Calculated properties

| Formula | Symmetry | System | Functional | Volume [A^3/atom] | experiment |
|---|---|---|---|---|---|
| Ga3AlP4 | P-43m, cubic | (001)-plane biaxial strain: -1.2% | GFN1-xTB (tight binding) | 21.9 | - |
| B2NAs | R3m, rhombohedral | - | PBEsol | 9.7 | - |
| Fe2ReSi | Fm-3m, cubic | - | PBEsol | 11.7 | - |
| GaIn3Sb2P2 | Cmm2, orthorhombic | under 1 GPa | PBEsol | 27.8 | - |
| ZnHgSeTe | P2, monoclinic | - | PBEsol | 25.1 | - |
| VMnO4 | P2_1/c, monoclinic | (010)-plane biaxial strain: +0.8% | PBE | 10.0 | - |
| ZrHfO4 | P21/m | - | PBE | 11.9 | - |
| SnZrBa2O6 | P4/mmm, tetragonal | - | MACE-MPA-0+D3(BJ) (machine-learned potential) | 14.8 | - |
| GePb4C | P3m1 | - | r²SCAN | 27.5 | - |
| rock-salt zirconium mononitride | Fm-3m, cubic | - | RPBE+SOC | 12.3 | volume = 11.99 Å³/atom (diffraction) |
| MoReSSe3 | P3m1, trigonal | - | rVV10 | 20.4 | - |
| TiMoAlC | P-3m1 | at 2 GPa | PBEsol | 13.1 | - |